Simulation summary

tetragonal strontium ruthenium cobalt silicide (Sr2RuCoSi2) (P-4m2) by PBEsol -> bulk modulus 34 GPa
Nb3SiN (Cmcm) by HSE06 -> calculated band gap 0.0 eV
(100) orthorhombic Nb-Rh-Ni compound NbRhNi2 surface (Pmmn), slab thickness = 8.5 Å by HSE06 -> work function 4.9 eV
Mg2CdZnO4 (P-4m2), Ga substituting for Zn, 1 in 8 by mBEEF -> calculated widest gap near the Fermi level 2.025 eV, calculated gap between filled and empty levels 0.000 eV
Cu2HgSiS4 (Pmn21) by TASK -> calculated band gap 1.1 eV
rhombohedral rubidium scandium telluride (RbScTe2) (R-3m) by r2SCAN+D3(BJ)-ATM -> mean electron effective mass 0.64 electron masses
tetragonal hafnium zirconium nitride (Hf2Zr3N5) (I4/mmm), neutral hafnium-site vacancy, supercell of 50 atoms by r2SCAN+SOC -> density of states within about 0.4 eV of the Fermi level 0.259 states/eV per atom
(010) monoclinic strontium metavanadate surface (C2/m), slab thickness = 5.4 Å by HISS+SOC -> calculated band gap 4.4 eV
InGaAl4As6 (Pm), B substituting for Al (site 2 of 4), 1 in 16 by r2SCAN -> substitution energy 2.3 eV
trigonal magnesium mercury zinc telluride (Mg2HgZn3Te6) (P3m1), neutral tellurium-site vacancy (site 3 of 6), 36-atom cell, μi = μi(pure element) by MACE-MPA-0 (machine-learned potential) -> formation energy 1.0 eV
orthorhombic scandium indium aluminum nitride (Sc3In2AlN6) (Amm2) by r2SCAN -> formation energy -1.2 eV per atom
Ga2SeS (R3m) by r2SCAN+D3(BJ) -> calculated widest gap near the Fermi level 1.676 eV, calculated gap between filled and empty levels 1.676 eV
trigonal ZnCdSSe (P3m1), chlorine-for-sulfur substitution (next to 4 Cd), x_Cl = 25% by WC (remark: doubtful) -> net spin moment of the cell 0.152 μB, largest spin moment on one atom 0.026 μB
(11-20) hexagonal Mg-Ga compound Mg3Ga surface (P-6m2), slab thickness = 9.5 Å by r2SCAN -> work function 3.5 eV
tetragonal palladium gold arsenide (Pd5AuAs) (P4/mmm), neutral gold-site vacancy, supercell of 28 atoms by PBEsol -> density of states within about 0.4 eV of the Fermi level 0.649 states/eV per atom
manganese cobalt gallium carbide (Mn2Co4Ga2C), (101) slab, film thickness ~8 Å, plane indexed on the ordered lattice, Ni replacing the outermost Co atoms by HSE06 -> net magnetic moment 1.1 μB per atom
Sc4AgZn5 (P4/mmm) by PBEsol -> volume 17 Å³ per atom
ZnC4H4O4 (C2) by PBEsol+D3 -> calculated widest gap near the Fermi level 5.175 eV, calculated gap between filled and empty levels 5.175 eV
tetragonal yttrium indium selenide (Y4InSe3) (I4/mmm), neutral indium-site vacancy, 32-atom cell, μi = μi(pure element) by MACE-MPA-0 (machine-learned potential) -> formation energy 1.3 eV
orthorhombic Sr-Pd-Ga compound Sr2Pd2Ga (Fdd2) by SG4 (remark: doubtful: it includes the strain energy of another functional's geometry) -> formation energy -0.6 eV per atom
(11-20) rhombohedral Al3GaBAs5 surface (R3m), slab thickness = 5.8 Å by PBEsol -> surface energy 0.7 J/m²
β-GaS (P63/mmc), Fe substituting for Ga, 1 in 16 by rVV10 (remark: doubtful) -> calculated widest gap near the Fermi level 0.268 eV [observed: undoped GaS (P63/mmc): band gap = 2.5 eV]
trigonal In4NP3 (P3m1) by HSE06 -> calculated gap between filled and empty levels 0.123 eV
Ag2BiInS4 (Pmn21) by HSE06 (remark: doubtful: it includes the strain energy of another functional's geometry) -> formation energy -0.4 eV per atom
trigonal strontium ruthenium oxide (SrRu2O6) (P-31m), osmium-for-ruthenium substitution, on 1 of 6 sublattice sites by PBEsol -> net spin moment of the cell 0.002 μB, largest spin moment on one atom 0.986 μB
orthorhombic Mg-Sc-Pt compound MgSc3Pt2 (Pmc2_1), zirconium-for-scandium substitution (site 1 of 3), on 1 of 12 sublattice sites by PBEsol -> substitution energy 0.3 eV
cubic V-Al compound VAl12 (Im-3), mercury-for-aluminum substitution, on 1 of 24 sublattice sites by PET-OMat-S (machine-learned potential) -> substitution energy 0.8 eV
(10-11) rhombohedral Ru-Ir compound Ru4Ir surface (R-3m), slab thickness = 6.9 Å by BEEF-vdW -> work function 4.9 eV
BeSb2 (C2/c) by r2SCAN+rVV10 -> calculated widest gap near the Fermi level 0.303 eV, calculated gap between filled and empty levels 0.303 eV
NaCl-type scandium monosulphide by MS-PBEl -> volume 18 Å³ per atom [observed: volume = 17.23 Å³/atom (diffraction)]
trigonal indium yttrium aluminum nitride (InYAl2N4) (P3m1), (0001) biaxial strain ε∥ = +3%, ordered-cell indexing by PBEsol -> lattice constant a 3.472 Å, lattice constant c 10.61 Å
SrSc2O4 (Fd-3m), neutral Sr vacancy, 56-atom cell by PBEsol -> net spin moment of the cell 2 μB, largest spin moment on one atom 0.355 μB